CdHgSSe [Ima2], +2% biaxial strain in the (001) plane | B3LYP | calculated minimum direct energy gap: 1.059 eV
Ba5As2OTe [P4/mmm] | DFT-PBEsol | θD from the mean sound velocity: 203.3 K
MnRh2Ga [Fm-3m], spins parallel | r²SCAN-L | calculated band-gap energy: 0.00 eV
YPt3B2 [P6/mmm] | DFT-PBEsol | lowest Γ-point phonon frequency excluding acoustic modes (imaginary reported as negative): -74.05 cm⁻¹
C4H12Br4FeAs [F-43m], at 1 GPa | r²SCAN+D3(BJ) | net spin moment: 0.23 μB/atom
CuRh2Se4 [Fd-3m], -1.5% biaxial strain in the (100) plane | DFT-r2SCAN | volume: 19.3 Å³ per atom
Ti4C2AsSe [P-6m2] | r²SCAN+rVV10 | calculated band-gap energy: 0.00 eV
Mo5Al2C2N [R-3m] | PET-OMat-S (machine-learned potential) | B0: 214 GPa
Mn2GeI6 [C2/m] | DFT-r2SCAN | direction-averaged hole mass mh (harmonic mean): 0.785 m₀ | maximum local spin moment: 4.470 μB
MgYPd4SnPb [C2/m], at 20 GPa | mBEEF | mean density of states in a window of roughly ±0.4 eV centred on EF: 0.372 states/eV per atom
LiAgAlInS4 [I-4], +2.25% shear strain between [001] and [100] | SCAN | calculated minimum direct energy gap: 2.378 eV
YRu2Hg3 [P6/mmm] | rev-vdW-DF2 (remark: doubtful: it includes the strain energy of another functional's geometry) | E_f: 0.29 eV/atom
Pt2CoAl4 [P4/mmm] | WC | mean density of states in a window of roughly ±0.2 eV centred on EF: 0.447 states/eV per atom | degree of spin polarisation around EF: -18.38 % | maximum local spin moment: 1.020 μB
La2Lu2Ge2O [I4/mmm] | SevenNet-0 (machine-learned potential) | Voigt–Reuss–Hill shear modulus: 22.86 GPa | Young's modulus E in the Hill approximation: 62.24 GPa | elastic stiffness constant C11: 151.3 GPa | elastic stiffness constant C12: 77.36 GPa | elastic stiffness constant C13: 49.58 GPa | elastic stiffness constant C33: 75.94 GPa
SrBi2O4 [C2/m] | vdW-DF2 | calculated band-gap energy: 2.67 eV
Sr2Rh4NiP3 [P-4m2], -1% biaxial strain in the (100) plane | DFT-PBEsol | mean density of states in a window of roughly ±0.2 eV centred on EF: 0.730 states/eV per atom | degree of spin polarisation around EF: 0.08 % | maximum local spin moment: 0.203 μB | energy relative to the unstrained structure: 2.302 meV atom⁻¹ | mean in-plane stress (negative in compression): -2.186 GPa
C3H6N10Se3 [P1], at 2 GPa | r²SCAN+D3(BJ) | volume: 10.9 Å³ per atom
CuGeO3 [P2_1/c] | DFT-r2SCAN | mean density of states in a window of roughly ±0.4 eV centred on EF: 0.449 states/eV per atom
UBiTe [P4/nmm], +1% biaxial strain in the (001) plane | mBEEF | net spin moment: 0.93 μB/atom [observed: unstrained UBiTe (P4/nmm): saturation moment per atom 0.7333 μB (single crystal, along c, 2 K, VSM magnetisation against field)]
Sr2NiO3I [P4/nmm] | r²SCAN+rVV10 | mean density of states in a window of roughly ±0.4 eV centred on EF: 0.408 states/eV per atom | degree of spin polarisation around EF: 33.30 % | maximum local spin moment: 0.973 μB
ordered Ga0.2Al0.8As [I-4m2], +2% uniaxial strain along [110] | vdW-DF | conduction-band effective mass: 0.17 m₀
Ag2Zn3Ga3 [R32] | DFT-PBEsol | E_f: -0.02 eV/atom
C14H8AgP6O2 [P-1], at 3 GPa | rVV10 | mean density of states in a window of roughly ±0.4 eV centred on EF: 0.101 states/eV per atom
Ni5PbGe [P4/mmm] | HSEsol | B0: 182 GPa